According to PBE+D3(BJ), ordered Sb2S0.5Te2.5 in Pm (under uniaxial strain of +1.5% in the [001] direction) has a volume of 30.5 Å³ per atom.

At the PBE+D3(BJ) level, GaTlSSe in P-6m2 shows a density of 6.162 g/cm³, a mean distance to the nearest neighbour of 2.550 Å, a lattice constant a of 3.855 Å, a lattice constant c of 16.13 Å and a mean distance from the Tl site to its 4 nearest neighbours of 2.716 Å.

According to PET-OMat-S (machine-learned potential), Au2P3 in C2/m (under uniaxial strain of +1.5% in the [001] direction) has a volume of 19.5 Å³ per atom. In experiments on unstrained Au2P3 (C2/m), the volume is 18.77 Å³/atom (diffraction).

According to DFT-PBEsol, Zn3B2Ge3C2 in P-6m2 has a volume of 12.8 Å³ per atom.